{"formula": "ordered In0.25Ga0.75S", "sg": "P3m1", "case": "neutral Ga vacancy (site 1 of 3), simulation box of 32 atoms", "xc": "hybrid DFT (HSE06)", "computed largest spacing between adjacent energy levels near the Fermi level [eV]": 1.112}
{"formula": "SnGe2SiO8", "sg": "C2/m", "xc": "SCAN", "computed largest spacing between adjacent energy levels near the Fermi level [eV]": 2.562, "computed energy separation between the highest filled and lowest empty states [eV]": 2.562}
{"formula": "alpha-silicon nitride", "sg": "P31c", "case": "O at the N position (site 2 of 4), 1/16 substitution", "xc": "TPSS", "computed largest spacing between adjacent energy levels near the Fermi level [eV]": 4.335, "computed energy separation between the highest filled and lowest empty states [eV]": 0.000, "experimental value": "undoped Si3N4 (P31c): optical gap = 5.6 eV (powder, diffuse reflectance edge)"}
{"formula": "monoclinic hafnium oxide", "case": "Nb at the Hf position, 12.5% Nb substitution", "xc": "HSE06@PBE", "computed largest spacing between adjacent energy levels near the Fermi level [eV]": 3.599, "computed energy separation between the highest filled and lowest empty states [eV]": 1.462, "total magnetic moment per cell [μ_B]": 1, "largest on-site spin moment [μ_B]": 0.675, "experimental value": "undoped HfO2 (P21/c): band gap = 5.9 eV"}